DFT results

According to PBEsol, VRh2Pt in P4/mmm (remark: without LO-TO splitting) has a highest optical phonon frequency at Γ of 231 cm^-1.

According to PBEsol, PdPt<sub>5</sub>Ag<sub>2</sub> in No. 71 (-1.6% uniaxial strain along [001]) (remark: without LO-TO splitting) has a highest optical phonon frequency at Γ of 223 cm^-1.

At the PBEsol level, RbCdP in No. 187 (remark: without LO-TO splitting) shows a highest optical phonon frequency at Γ of 273 cm^-1.

According to r2SCAN, Mg<sub>4</sub>Zn<sub>2</sub>Te<sub>3</sub>S<sub>3</sub> in No. 1 (remark: without LO-TO splitting) has a highest optical phonon frequency at Γ of 343 cm^-1.

At the r2SCAN level, ordered Ba<sub>0.5</sub>Ca<sub>0.5</sub>S in No. 166 (remark: without LO-TO splitting) shows a highest optical phonon frequency at Γ of 250 cm^-1.

At the PET-OMAD-S (machine-learned potential) level, Ba<sub>3</sub>AlO in No. 221 (remark: without LO-TO splitting) shows a highest optical phonon frequency at Γ of 153 cm^-1.

At the optPBE-vdW level, VW in Fd-3m (on the lattice of TaW) (remark: without LO-TO splitting) shows a highest optical phonon frequency at Γ of 211 cm^-1.

At the r2SCAN level, TiPdPtGa in No. 216 (on the lattice of TiPdNiGa) (remark: without LO-TO splitting) shows a highest optical phonon frequency at Γ of 251 cm^-1.

According to HSE06, ordered Mg<sub>0.5</sub>Hg<sub>0.5</sub>Se in No. 31 (remark: without LO-TO splitting) has a highest optical phonon frequency at Γ of 261 cm^-1.

According to PBEsol, CsAg<sub>2</sub>F<sub>3</sub> in No. 71 (remark: without LO-TO splitting) has a highest optical phonon frequency at Γ of 304 cm^-1.

At the PET-OMAD-S (machine-learned potential) level, Mg<sub>2</sub>ScWS<sub>3</sub>O<sub>3</sub> in No. 1 (remark: without LO-TO splitting) shows a highest optical phonon frequency at Γ of 868 cm^-1.

According to LDA, CuAl2-type In<sub>2</sub>Cu in No. 140 (+4.5% shear strain between [001] and [100]) (remark: without LO-TO splitting) has a highest optical phonon frequency at Γ of 179 cm^-1.

According to r2SCAN, NaLiAu<sub>2</sub>F<sub>8</sub> in No. 12 (remark: without LO-TO splitting) has a highest optical phonon frequency at Γ of 605 cm^-1.

According to PBEsol, silica (SiO<sub>2</sub>) in No. 1 (remark: without LO-TO splitting) has a highest optical phonon frequency at Γ of 1175 cm^-1. Experimentally, SiO2 (rutile (stishovite), P42/mnm) has a highest zone-centre phonon of 967 cm⁻¹ (Raman scattering).

According to HISS, V2MoCr in Fm-3m (-0.75% uniaxial strain along [110]) (remark: without LO-TO splitting) has a highest optical phonon frequency at Γ of 339 cm^-1.

According to r2SCAN, Au<sub>3</sub>SnBi<sub>2</sub> in No. 139 (remark: without LO-TO splitting) has a highest optical phonon frequency at Γ of 111 cm^-1.

At the PET-MAD-S 1.6 (machine-learned potential) level, NaSrAs in No. 216 (remark: without LO-TO splitting) shows a highest optical phonon frequency at Γ of 161 cm^-1.

At the HSE06 level, AlScIn<sub>2</sub>N<sub>4</sub> in No. 65 (remark: without LO-TO splitting) shows a highest optical phonon frequency at Γ of 685 cm^-1.

At the PET-OMat-S (machine-learned potential) level, LaRhAu<sub>2</sub> in No. 139 (remark: without LO-TO splitting) shows a highest optical phonon frequency at Γ of 146 cm^-1.

According to MEAM (force field), MoPt4 in I4/m (remark: without LO-TO splitting) has a highest optical phonon frequency at Γ of 189 cm^-1.

At the r2SCAN level, tungsten digermanide (WGe<sub>2</sub>) in No. 139 (+2% biaxial strain in the (001) plane) (remark: without LO-TO splitting) shows a highest optical phonon frequency at Γ of 271 cm^-1.

At the MACE-MPA-0 (machine-learned potential) level, Ba<sub>3</sub>GeO in No. 74 (remark: without LO-TO splitting) shows a highest optical phonon frequency at Γ of 268 cm^-1.

According to HISS+SOC, Ti2Se in P63/mmc (remark: without LO-TO splitting) has a highest optical phonon frequency at Γ of 360 cm^-1.

At the SevenNet-0 (machine-learned potential) level, LiMgN3O6 in R3m (remark: without LO-TO splitting) shows a highest optical phonon frequency at Γ of 1366 cm^-1.

According to PBEsol, strontium disulfide (SrS<sub>2</sub>) in No. 71 (remark: without LO-TO splitting) has a highest optical phonon frequency at Γ of 464 cm^-1. As measured, SrS2 (C2/c) has a highest zone-centre phonon of 474 cm⁻¹ (nanostructure, Raman).

At the PET-MAD-S 1.6 (machine-learned potential) level, V2Cu in Fmmm (on the lattice of V2Pd) (remark: doubtful: it relaxed to a cell whose proportions differ from the given one's by over 8%; without LO-TO splitting) shows a highest optical phonon frequency at Γ of 260 cm^-1.

According to PBEsol, SrCaCdAsSb in No. 36 (-2% uniaxial strain along [100]) (remark: without LO-TO splitting) has a highest optical phonon frequency at Γ of 219 cm^-1.

According to HSE06, LiCuAl2Se4 in I-4 (remark: without LO-TO splitting) has a highest optical phonon frequency at Γ of 382 cm^-1.

According to PBEsol, Y<sub>3</sub>Hg<sub>2</sub>Ga in No. 123 (on the lattice of Y3Au2Ga) (remark: without LO-TO splitting) has a highest optical phonon frequency at Γ of 172 cm^-1.

According to r2SCAN, Hf<sub>3</sub>SnO<sub>8</sub> in No. 71 (remark: without LO-TO splitting) has a highest optical phonon frequency at Γ of 792 cm^-1.

According to r2SCAN, zircon-type yttrium orthovanadate (remark: without LO-TO splitting) has a highest optical phonon frequency at Γ of 914 cm^-1. When YVO4 (I41/amd) is measured, the highest zone-centre phonon is 892 cm⁻¹ (Raman scattering).

According to HSE06, BaSr3Zn2 in P4mm (+1% uniaxial strain along [001]) (remark: without LO-TO splitting) has a highest optical phonon frequency at Γ of 108 cm^-1.